Simulation summary

DFT-r2SCAN run on CdO (Fm-3m), +2.25% uniaxial strain along [001], other dimensions held (remark: without LO-TO splitting) finished: ω_max(Γ) = 271 cm^-1; vs lab value: unstrained CdO (rocksalt, Fm-3m): highest zone-centre phonon 262 cm⁻¹ (infrared measurements)
DFT-HSE06 run on Rh-Co compound Rh5Co (#164) finished: net magnetization = 0.6 μB/atom
r2SCAN+SOC run on Pu-Ni compound PuNi5 (#191) finished: maximum absolute site-resolved orbital moment m_orb = 1.766 μ_B
HISS run on bcc Ar (Im-3m) finished: calculated direct band gap = 11.07 eV; vs lab value: Ar (fcc, Fm-3m): band gap 14.2 eV
r2SCAN+SOC run on Ru-Ga compound RuGa2 (#123) finished: average DOS within approximately ±0.4 eV of the Fermi level = 0.364 states/eV per atom
HISS run on C12H14Cl2N2O8 (#2), P = 4.5 GPa finished: calculated direct band gap = 5.119 eV
WC run on Nb-Fe-Rh compound NbFe4Rh (#216), parallel spins finished: cell volume per atom = 12 Å^3/atom
DFT-PBEsol run on AgAu7CuSn2 (Cm) finished: cell volume per atom = 18 Å^3/atom
DFT-r2SCAN run on magnesium cadmium mercury selenide (Mg3Cd2HgSe6) (#156) finished: CBM effective mass = 0.14 m₀
mBEEF run on Pt-Ni-Zn compound Pt3Ni3Zn2 (#47) finished: average DOS within approximately ±0.2 eV of the Fermi level = 0.537 states/eV per atom, spin polarization near the Fermi level = -44.07 %, largest single-site spin moment (m_max) = 0.829 μ_B
r2SCAN+SOC run on Ru3Ge (Pm-3m) finished: calculated energy band gap = 0.0 eV
PET-MAD-S 1.6+D3(BJ) (machine-learned potential) run on C10H10I4N2Pt (C2/m) (remark: without LO-TO splitting) finished: ω_max(Γ) = 3236 cm^-1
PET-OMat-S (machine-learned potential) run on Ru-Cu-Pt-Al compound Ru4CuPt3Al8 (#139) (remark: without LO-TO splitting) finished: ω_max(Γ) = 402 cm^-1
DFT-PBEsol run on potassium lanthanum tin oxide (KLaSn2O6) (#123), -2.4% axial strain in the [100] direction (remark: doubtful) finished: hole effective mass (harmonic mean over directions) = 2.892 m₀
DFT-PBEsol run on CrCo2PdN (P4/mmm), +0.8% uniaxial strain along [001] (remark: doubtful: two programs disagree under PBEsol) finished: E(ε) − E(0) = 0.861 meV atom⁻¹, axial stress under uniaxial loading (tensile positive) = 3.116 GPa
DFT-r2SCAN run on stannite copper zinc germanium selenide (#121), -1% (100) biaxial strain finished: length of lattice vector c = 11.08 Å, theoretical density = 5.587 g/cm3, average nearest-neighbour interatomic distance = 2.398 Å, d_min(Zn–first shell) = 2.472 Å, longest Zn bond length in the first coordination shell = 2.472 Å, εzz (z normal to the (100) plane) = 1.195 %; vs lab value: unstrained Cu2ZnGeSe4 (I-42m): c = 11.04 Å (reported as stannite, Cu/Zn disorder likely, X-ray diffraction); unstrained Cu2ZnGeSe4 (tetragonal stannite, I-42m): density 5.54 g/cm³ (calculated from X-ray cell)
v2-sregTM run on Sc2W2BC2 (#1), +1.6% (001) biaxial strain finished: calculated energy band gap = 0.0 eV
DFT-r2SCAN run on tin germanide (SnGe5) (#8), P = 1 GPa finished: longest Ge bond length in the first coordination shell = 2.618 Å
DFT-PBEsol run on WFe3Si2 (P4/mmm) finished: average DOS within approximately ±0.2 eV of the Fermi level = 0.553 states/eV per atom
DFT-PBEsol run on BiTaO4 (P2/c), on the lattice of InTaO4 finished: CBM effective mass = 0.82 m₀
TASK run on Pb3Be3S2Se4 (Cm), +1.5% uniaxial strain along [010], other dimensions held finished: calculated energy band gap = 2.2 eV
rev-vdW-DF2 run on Hf2Sn3S6Se4 (#156) finished: calculated direct band gap = 1.083 eV
DFT-HSE06 run on cesium potassium rhenium bromide (CsKReBr6) (#216) (remark: not the ground state) finished: net magnetization = 0.3 μB/atom
DFT-r2SCAN run on GaBPAs (#25) finished: cell volume per atom = 17 Å^3/atom